DFT results

TaNbN₂ [Pc] by DFT-PBEsol => computed electronic band gap 0.48 eV
Bi₂InSbS₆, two-dimensional structure by PBEsol+D3 (remark: doubtful) => E_vac − E_VBM 5.89 eV
CoPdGe₂ [P2₁] by DFT-r2SCAN (remark: doubtful: it includes the strain energy of another functional's geometry) => heat of formation -0.08 eV per atom
AgAl₇ [P-6m2] by DFT-PBEsol => mean atomic volume 16.3 Å3/atom
2H-PbI2 [P-3m1], -1.5% biaxial strain in the (0001) plane by PBE0 => computed electronic band gap 3.57 eV [experiment: unstrained PbI2 (2H, P-3m1): band gap 2.55 eV (single crystal, 4.5 K, extrapolated from n = 2, 3 exciton lines, E perpendicular to c, exciton series limit)]
GeSi₃C₄ [Cm] by GFN1-xTB (tight binding) => computed electronic band gap 2.81 eV
CsMnCoF₅ [Imma] by PBE+U => maximum atom-resolved spin moment 4.670 Bohr magnetons
CdHgSe₂ [P3m1], +1.5% [1-100] uniaxial strain, lateral dimensions fixed by PET-OMat-S (machine-learned potential) => lowest Γ-point phonon frequency excluding acoustic modes (imaginary reported as negative) 28.32 cm-1
Bi₂S₃ [R-3m], +0.75% biaxial strain parallel to (0001) by GW (G₀W₀@PBE) => computed smallest direct gap 1.047 eV [experiment: Bi2S3 (Pnma): smallest direct gap 1.7 eV (electrodeposited film)]
AuBe5-type ZrNi₅ [F-43m], +2.4% biaxial strain parallel to (111) by PW91 => density of states within about 0.2 eV of the Fermi energy 1.190 states/eV per atom, spin polarization around the Fermi energy -25.16 %, maximum atom-resolved spin moment 0.293 Bohr magnetons
TiMoN₂ [C2/m], -0.8% biaxial strain parallel to (100) by DFT-PBEsol => density of states within about 0.4 eV of the Fermi energy 0.360 states/eV per atom, strain energy E_s 2.692 meV atom⁻¹, average in-plane stress (tensile positive) -5.610 GPa
Li2NbAsO6 [R3], -1.5% uniaxial strain along [0001] by DFT-PBEsol (remark: doubtful) => hole effective mass m_h* harmonically averaged over directions 3.106 m_e
HfZr₂TiN₄ [Pmm2], +2% uniaxial strain parallel to [100] by DFT-PBEsol => computed electronic band gap 0.00 eV
3R-NbS₂ by PBE+D3(BJ) => calculated density 4.703 g cm⁻³, average nearest-neighbor distance 2.464 Å, a-axis length 3.300 Å, cell length c 17.64 Å, avg. NN distance at the Nb site (6 neighbors) 2.465 Å [experiment: density 4.4 g/cm³ (rhombohedral, 298 K), a = 3.33, c = 17.891 Å (rhombohedral)]
CoRu [R-3m], in the CoFe lattice by DFT-PBE => magnetic moment per atom 0.00 μ_B/atom
SnGe2N4 [R3m], +2.4% biaxial strain in the (0001) plane by PBE0@PBE => computed electronic band gap 2.04 eV
alpha-PbO2-type SnO₂ [Pbcn], -1.5% uniaxial strain parallel to [100] by DFT-r2SCAN => mean atomic volume 11.8 Å3/atom [experiment: unstrained SnO2 (P42/mnm): volume 11.92 Å³/atom (diffraction)]
Cr₂Te₃ [P-31c] by DFT (LDA) => density of states within about 0.4 eV of the Fermi energy 0.512 states/eV per atom, spin polarization around the Fermi energy 41.67 %, maximum atom-resolved spin moment 2.800 Bohr magnetons [experiment: ordered moment 2.1 μB (for Cr, neutron diffraction)]
h-BN [P6₃/mmc], +0.5% biaxial strain parallel to (0001) by HSE06@PBE => computed smallest direct gap 4.815 eV [experiment: BN (hexagonal (h-BN), P63/mmc): smallest direct gap 6.4 eV (film, 300 K, photocurrent spectroscopy)]
Cd4S2TeSe [P1] by SevenNet-0 (machine-learned potential) => bulk modulus B 42 GPa
Al3P2As [P3m1], +1.5% uniaxial strain along [1-100] by PBE0@PBE => computed electronic band gap 2.79 eV
double perovskite Cs2NaScCl6 [Fm-3m] by DFT-PBE => computed electronic band gap 3.92 eV
Cu2SnGeO6 [R3] by MACE-MPA-0 (machine-learned potential) => lowest Γ-point phonon frequency excluding acoustic modes (imaginary reported as negative) 92.33 cm-1
In₄GaSb₅ [R3m] by WC (remark: doubtful: it includes the strain energy of another functional's geometry) => heat of formation -0.07 eV per atom